Simulation summary

compound & symmetry & system & method & calculated band gap [eV] & measured \\
\hline
Pb₄SeS₃ & - & free-standing 2D crystal & HSE06 hybrid DFT & 2.74 & - \\
alpha-Zr & P63/mmc & - & WC & 0.00 & band gap 0 eV (hexagonal, a metal, no gap) \\
InTe & P6₃/mmc, no. 194 & free-standing 2D crystal, 3-layer & HSE06@PBE & 1.11 & InTe (P63/mmc): band gap 1.8 eV (film, 2 layers, scanning tunnelling spectroscopy) \\
Sn₄SSe₂Te & Pm, no. 6 & free-standing 2D crystal, 1L nanosheet & RPBE & 0.83 & - \\